DFT results

According to r2SCAN, CaHfMoH6 (F-43m) has a calculated energy gap of 1.3 eV.
According to r2SCAN, indium(I) chloride (Cmcm) has a hole effective mass in the heaviest direction of 1.48 m_0, a hole density-of-states effective mass of 0.66 m_0, a VB1–VB2 splitting at the VBM of 1.98 eV, a smallest energy separation to the next band among states near the valence band maximum of 1.81 eV and a hole effective mass averaged in the layer plane of 0.24 m_0.
According to r2SCAN, RbAlSn (P4/nmm) has a ρ(300 K) of 64 uOhm cm.
According to r2SCAN, Ce2V2C3 (C2/m) has a magnetic moment of 0.0 μ_B/atom.
At the HSE06 level, TiGeO3 (R-3) shows a calculated Eg (direct) of 2.46 eV.
According to PBEsol, BaSnTe2 (R-3m) has a volume of 37 A^3/atom.
According to r2SCAN+rVV10, LiLa2O2(PO4) (P2/c) has a mass per unit volume of 5.14 g/cc, a decomposition energy ΔEd (compound minus competing phases) of 42 meV per atom and a cohesive energy of 6.32 eV per atom.
At the r2SCAN+rVV10 level, CaYTe2 (R-3m) shows a ΔHf of -1.7 eV per atom.
According to r2SCAN, RbGaCr2O8 (C2/m) has a mass per unit volume of 3.44 g/cc, a decomposition energy ΔEd (compound minus competing phases) of -34 meV per atom and a cohesive energy of 4.74 eV per atom.
At the linear response in PBEsol level, CeCo2B2C (I4/mmm) shows an EPC constant λ of 0.24.
According to r2SCAN, Zn4SbPI2 (I-4) has a volume of 28 A^3/atom.
At the DD-r2SCANH with spin-orbit coupling level, RbLiZnS2 (I-4m2) shows a calculated energy gap of 4.7 eV.
According to PBEsol, B2 YZn (Pm-3m) has a phonon-limited resistivity along the most conductive direction at 300 K of 60.03 uOhm cm, a maximum-to-minimum directional resistivity ratio of 1.00, a phonon contribution to the electrical resistivity at 77 K (Ziman formula) of 11.12 uOhm cm, a phonon-limited temperature coefficient of resistivity α (300 K) of 0.35 % per K, a Drude scattering time τ at 300 K of 4.8 fs and a DFT-PBEsol intraband plasma frequency of 4.14 eV.
At the G0W0 with spin-orbit coupling level, demicheleite-(I) (BiSI) (Pnma) shows a calculated energy gap of 1.9 eV. In experiments on BiSI (Pnma), the band gap is 1.56 eV (experimental value quoted from Springer Materials).
At the PBEsol level, SrZn2 (P6/mmm) shows a mass per unit volume of 5.02 g/cc and a density of states at the Fermi level of 0.74 per eV per atom.
According to r2SCAN, LiYSb2 (P4/nmm) (element: Sb) has an average screening-induced shift of the antimony 3d5/2 level of 0.19 eV.
According to HSE06, Ba4ZrO6 (R-3c) has a calculated energy gap of 4.6 eV.
According to r2SCAN, of the electrons alone, at long wavelengths, brannerite-type ZnV2O6 (C2/m) has a refractive index anisotropy (Δn) of 0.312 and a refr. index of 2.371.
According to HSE06, TlBa2TaO6 (C2/m) has a calculated energy gap of 3.8 eV.
At the r2SCAN level, KNaPb2O3 (P2221) shows a volume of 19 A^3/atom.
According to r2SCAN, Cs4Pb4Cl3F9 (P4mm) has a magnetic moment of 0.0 μ_B/atom.
According to r2SCAN+rVV10, LaIBr2 (P21/m) has a ΔHf of -2.1 eV per atom.
According to r2SCAN+D4, Nb2NSe2 (P-3m1) has a ΔHf of -1.1 eV per atom.
At the at 0 K, r2SCAN+rVV10 level, NaAsSe2 (Cc) shows a maximum clamped Pockels coefficient r^S of 20.21 pm/V, a highest clamped EO figure of merit n³r of 454.9 pm/V and a maximum clamped electro-optic figure of merit n³r/ε (ε along the field) of 39.14 pm/V.
According to phonons alone in r2SCAN, at 300 K, Ba2PdRhN2 (Pmmm) has an electronic mean free path ℓ at T = 300 K calculated with r²SCAN of 21.4 nm.
At the r2SCAN+rVV10 level, Si2PF11 (P3m1) shows a ΔHf of -3.1 eV per atom.
According to Boltzmann transport with scattering in proportion to the density of states (r2SCAN's bands fitted to HSE06's, with spin-orbit coupling), Ag3NbS4 (P-43m) (temperature: 300, bands: hse06, doping: 19) has a Seebeck coefficient α at 300 K for 10¹⁹ cm⁻³ electron doping with relaxation time τ ∝ 1/DOS of -377 μV K⁻¹ and a Seebeck coefficient α at nh = 10¹⁹ cm⁻³ and T = 300 K with relaxation time τ ∝ 1/DOS of 242 μV K⁻¹.
At the r2SCAN level, BaTl4 (I4/mmm) shows a mass per unit volume of 9.41 g/cc, a decomposition energy ΔEd (compound minus competing phases) of 30 meV per atom, a cohesive energy of 2.37 eV per atom and a density of states at the Fermi level of 0.39 per eV per atom.
According to r2SCAN, Sr2Pt (Pnma) has a mass per unit volume of 6.57 g/cc, a decomposition energy ΔEd (compound minus competing phases) of 39 meV per atom, a cohesive energy of 3.76 eV per atom and a density of states at the Fermi level of 0.25 per eV per atom.
At the r2SCAN+rVV10 level, KSmTe2 (R-3m) (remark: 4f moments left out) shows a magnetic moment of 0.0 μ_B/atom.
According to r2SCAN, LiPbSb (P42/mmc) has a calculated energy gap of 0.0 eV.
According to r2SCAN+rVV10, ordered K0.5Na1.5BeI4 (Pmc21) has an elastic shear modulus of 4.6 GPa and a Young's modulus of 12.4 GPa.